| crystal | symmetry | system | method | remark | result | measured |
|---|---|---|---|---|---|---|
| SnClI | No. 62 | uniaxial strain ∥ [010]: +1% | r2SCAN+rVV10 | - | calculated lowest direct band-gap energy E_dir 2.719 eV | - |
| SnGe5Se12 | No. 5 | uniaxial strain ∥ [100]: -1% | PBEsol | - | calculated lowest direct band-gap energy E_dir 1.453 eV | - |
| NaAuI6 | No. 2 | - | B1WC | - | calculated lowest direct band-gap energy E_dir 1.715 eV | - |
| B1 yttrium mononitride | - | +3.38% [001]/[110] shear strain | DSH | - | calculated lowest direct band-gap energy E_dir 1.546 eV | unstrained YN (Fm-3m): smallest direct gap = 1.45 eV (powder, optical absorption edge) |
| β-UCdO4 | - | [001] axis strained by +2.4%, remaining dimensions unchanged | HSE06 | - | calculated lowest direct band-gap energy E_dir 3.852 eV | - |
| K2PdSe2 | Cmc21 | - | HSE06 | - | calculated lowest direct band-gap energy E_dir 2.359 eV; median energy of optical excitations 5.387 eV | - |
| C10H10Br2N2 | No. 2 | under 2 GPa | HISS | - | calculated lowest direct band-gap energy E_dir 2.339 eV | - |
| CsAlS2 | C2/c | - | PBE0-1/3 | - | calculated lowest direct band-gap energy E_dir 5.807 eV | - |
| RbK3I4 | Cmmm | - | HSE06 | - | calculated lowest direct band-gap energy E_dir 4.837 eV; Voigt–Reuss–Hill shear modulus 5.71 GPa; Young's modulus E in the Hill approximation 14.56 GPa; ν_H 0.276; longitudinal wave velocity of the polycrystalline aggregate 2.428 km s⁻¹; v_t (polycrystal) 1.351 km s⁻¹ | - |
| digallium tritelluride | No. 169 | - | HSE06 | - | calculated lowest direct band-gap energy E_dir 1.445 eV | - |
| Pb4SnSe2Te3 | No. 166 | - | HSE06 | - | calculated lowest direct band-gap energy E_dir 0.755 eV | - |
| Cd2TaN3 | No. 12 | uniaxial strain ∥ [100]: +0.8% | HSE06 | - | calculated lowest direct band-gap energy E_dir 2.246 eV; energy relative to the unstrained structure 0.552 meV atom⁻¹; uniaxial stress (+ tensile, − compressive) 1.752 GPa | - |
| Ge7Si | Cm | +1.5% uniaxial strain along [100] | LDA | doubtful: the gap is so narrow that the bands may be crossed or inverted | calculated lowest direct band-gap energy E_dir 0.134 eV | - |
| tetrafluoromethane | No. 36 | under 3 GPa | HSE06+D3 | - | calculated lowest direct band-gap energy E_dir 12.34 eV | - |
| SrAuSeF | No. 129 | - | LC-ωPBE | - | calculated lowest direct band-gap energy E_dir 6.146 eV | - |
| C26H17F2NO4 | No. 2 | - | HSE06+D3(BJ) | - | calculated lowest direct band-gap energy E_dir 3.797 eV | - |